Calculated properties

At the GLLB-SC level, orthorhombic AuBiSn2O6 (space group Pmm2, no. 25) shows a theoretical E_g^dir of 2.178 eV.
According to B3LYP, trigonal SnPbSSe (space group P3m1, no. 156) (remark: doubtful: the step to a band edge, which was taken from another method's bands, may not hold here) has a theoretical E_g^dir of 1.138 eV.
At the HSE06+D3(BJ) level, rutile germanium(IV) oxide (+2% uniaxial strain along [100]) shows a theoretical E_g^dir of 3.510 eV. When unstrained GeO2 (rutile, P42/mnm) is measured, the optical gap is 5.35 eV (direct-allowed transition).
According to LAK, orthorhombic Sr2BiTaO6 (space group Amm2, no. 38) (+1% biaxial strain in the (010) plane) has a theoretical E_g^dir of 1.867 eV.
According to HSE06 hybrid DFT, Y3Sc2InN6 (space group P3m1) has a theoretical E_g^dir of 2.104 eV.
According to B3LYP, Li2TiF6 (space group P42/mnm) has a theoretical E_g^dir of 6.816 eV.
According to PBE+D4, rock-salt LiCl (space group Fm-3m) (+2% biaxial strain in the (001) plane) has a theoretical E_g^dir of 6.282 eV. Experiment gives unstrained LiCl (NaCl structure, Fm-3m) a band gap of 9.5 eV (approximate value).
According to PBE+D3(BJ), tetragonal ordered Cd0.5Zn0.5O (space group P-4m2, no. 115) (on the lattice of MgZnO2) (remark: doubtful: the gap is so narrow that the bands may be crossed or inverted) has a theoretical E_g^dir of 0.030 eV.
According to GGA-PBEsol, GeSiO4 (space group P21/c) (-1% uniaxial strain along [001]) has a theoretical E_g^dir of 2.565 eV.
At the HSE06 hybrid DFT level, a 2D sheet of ZrSnSe4 (-1.5% biaxial strain in its plane) shows a theoretical E_g^dir of 1.029 eV.
At the GLLB-SC level, trigonal WMo3S3Se5 (space group P3m1, no. 156) shows a theoretical E_g^dir of 1.601 eV.
According to r2SCAN meta-GGA, cubic perovskite strontium hafnium oxide has a theoretical E_g^dir of 4.646 eV. Experimentally, SrHfO3 (Pnma) has a band gap of 6.1 eV (film, spectroscopic ellipsometry).
According to HSE03, Zr3Sn3N8 (space group Imm2) has a theoretical E_g^dir of 1.770 eV.
At the HSE06@PBE level, trigonal ordered In0.75Ga0.25Se (space group P3m1, no. 156) (+2.4% uniaxial strain along [1-100], other dimensions held) shows a theoretical E_g^dir of 0.724 eV.
According to PBE0, trigonal AsGa3N4 (space group P3m1, no. 156) (on the lattice of InGa3N4) has a theoretical E_g^dir of 2.150 eV.
According to revPBE, anatase-type tin(IV) oxide (on the lattice of ZrO2) has a theoretical E_g^dir of 1.304 eV. Experiment gives unstrained SnO2 (P42/mnm) a band gap of 3.3 eV (powder, diffuse-reflectance absorption edge).